DFT results

Formula; Space group; System; Functional; Mean atomic volume [A^3/atom]; observed
rubidium hexafluoroarsenate; R-3; -; PET-MAD-S 1.6 (machine-learned potential); 15.0; -
AlGa2InP4; P-4m2; -; BLYP; 23.7; -
TaCu3As2I2; Cmm2; at p = 3 GPa; DFT (PBE); 23.7; -
Ta4MnS8; P63/mmc; -1.2% biaxial strain in the (0001) plane; DFT (PBE); 18.2; -
NiCo5Ti4; P4/mmm; +2.4% strain applied along the [100] axis; EAM (force field); 13.5; -
orthorhombic lanthanum tantalate; -; biaxial ε∥ = -2.4%, (001) plane; MACE-MPA-0 (machine-learned potential); 13.8; unstrained LaTaO4 (Cmc21): volume = 13.61 Å³/atom (diffraction)
AgLi3; Fm-3m; biaxial ε∥ = +2.4%, (001) plane; MACE-MPA-0 (machine-learned potential); 17.3; -
Pt2SnS3Se3; P3m1; -0.75% strain applied along the [11-20] axis; rev-vdW-DF2; 21.0; -
Pb2ZrTiO6; P4/mmm; started as P4/mmm; DFT (r2SCAN); 13.3; -
GaInN2; P-4m2; -; DFT (PBEsol); 13.3; -
SnInAg6; P4/mmm; -; DFT (r2SCAN); 18.6; -
Hf2ZrNbO8; Amm2; -; DFT (PBEsol); 10.8; -